Calculated properties

## MgW4O12 (P-42m)
r²SCAN+U results
volume: 12.6 Å³/atom

## Ti4Cu3Ga (R-3m)
DFT-r2SCAN results
volume: 14.7 Å³/atom

## Y8Ru3Pt2 (Cmmm)
DFT-r2SCAN results
volume: 24.4 Å³/atom

## Sc3Zn3N (Fd-3m)
DFT-r2SCAN results
volume: 15.4 Å³/atom

## KNaCeF6 (P-3)
DFT-r2SCAN results
volume: 14.3 Å³/atom

## Y2Pt9Zn (P4/mmm)
DFT-r2SCAN results
volume: 16.4 Å³/atom

## SrRh3C (Pm-3m)
DFT-r2SCAN results
volume: 14.9 Å³/atom

## CsNaAgI3 (P2_1/m)
r²SCAN+rVV10 results
volume: 39.7 Å³/atom

## Y3Zn9In2 (Immm)
DFT-r2SCAN results
volume: 18.8 Å³/atom

## ZrMn2Ni9 (P4/mmm)
DFT-r2SCAN results
volume: 11.8 Å³/atom

## SrSO4 (I41/a)
DFT-r2SCAN results
volume: 12.8 Å³/atom
lab value: SrSO4 (Pnma): volume 12.83 Å³/atom (diffraction)

## Ca6AuZn5 (Cmmm)
DFT-r2SCAN results
volume: 24.2 Å³/atom